DFT results

GGG (gadolinium gallium garnet) by optB88-vdW → formation energy from the elements -2.74 eV atom⁻¹
molybdenum borocarbide (space group No. 63) by BLYP → shear modulus (isotropic average) 158 GPa, polycrystalline Young's modulus E 399 GPa, isotropic Poisson ratio ν 0.265, elastic constant C11 465 GPa, elastic constant C12 191 GPa, elastic constant C13 184 GPa [experimental value: Young's modulus = 460 GPa (orthorhombic)]
Cu₆Sn₅ (space group No. 15) by r2SCAN+rVV10 → B0 99 GPa [experimental value: bulk modulus = 84.4 GPa (ultrasonic pulse-echo)]
Li₂In₂GeSe₆ (space group No. 9) by PBEsol → unit cell dimension a 12.673 Å, unit-cell parameter b 7.446 Å, c lattice constant 12.638 Å, lattice angle β 110.25 degrees [experimental value: a = 12.723, b = 7.453, c = 12.67 Å (single crystal, 296 K, single-crystal diffraction, on the paper's own axes)]